Computed values

[r²SCAN+rVV10] ordered Mg0.25Hg0.75Se(110) slab in I-42m, no. 121, outermost layer Hg2Se2, subsurface MgHgSe2, from the bulk band edges: ionization potential (IP) = 5.88 eV
[DFT-r2SCAN] Ba2MgSi2O7 in C2/c, (110) surface, ending in O over O and Si, from the bulk band edges: ionization potential (IP) = 6.43 eV
[r²SCAN+U] ZnVO3 in Cmcm, (110) surface, ending in Zn over 3 O, from the bulk band edges: ionization potential (IP) = 5.29 eV
[DFT-r2SCAN] AlCa3N3(001) slab in P21/c, no. 14, outermost layer Ca, subsurface N, from the bulk band edges: ionization potential (IP) = 2.75 eV
[DFT-r2SCAN] double perovskite Ca2NaIO6(011) slab, outermost layer a half layer of Na, subsurface O, from the bulk band edges: ionization potential (IP) = 5.27 eV
[DFT-HSE06] La2Zr2O7 in Cmc21, (010) surface, ending in LaO over O, from the bulk band edges: ionization potential (IP) = 7.24 eV
[DFT-HSE06] GaSr6N5(0001) slab in P63/mcm, no. 193, outermost layer a half layer of Sr, subsurface GaN3, from the bulk band edges (remark: The ionisation energy lies outside the usual range, so it may be wrong): ionization potential (IP) = 1.55 eV
[DFT-HSE06] Na2Li2B2O5 in Cmcm, (001) surface, ending in half a plane of NaO over B, from the bulk band edges: ionization potential (IP) = 5.64 eV
[DFT-HSE06] La2Ni2O5 in C2/c, (011) surface, ending in O over 2 O, from the bulk band edges: ionization potential (IP) = 5.60 eV
[DFT-HSE06] SrSbF5(010) slab in Pbcm, no. 57, outermost layer 2 F, subsurface Sb, from the bulk band edges: ionization potential (IP) = 7.91 eV
[DFT-r2SCAN] ordered Cd0.5Zn0.5SiAs2(100) slab in I-4, no. 82, outermost layer As, subsurface As and CdZnSi2, from the bulk band edges: ionization potential (IP) = 5.13 eV
[r²SCAN+rVV10] Ge2SeS in P21/m, (001) surface, ending in Ge over Se, from the bulk band edges: ionization potential (IP) = 4.90 eV; vs experiment: Ge2SeS (alloy, Pnma): ionisation energy 5.6 eV (XPS)
[DFT-HSE06] Ba3Se4I2 in C2/c, (11-1) surface, ending in I over Se, from the bulk band edges: ionization potential (IP) = 5.10 eV
[DFT-HSE06] Sr3CaSn4O12 in Pm, (010) surface, ending in Sr2O2 over 2 O, from the bulk band edges: ionization potential (IP) = 5.09 eV
[DFT-HSE06] GaCdAgTe3(010) slab in Cm, no. 8, outermost layer GaCdAgTe3, subsurface GaCdAgTe3, from the bulk band edges: ionization potential (IP) = 5.16 eV
[DFT-HSE06] CuAl5S8 in F-43m, (100) surface, ending in half a plane of Cu over 2 S, from the bulk band edges: ionization potential (IP) = 6.06 eV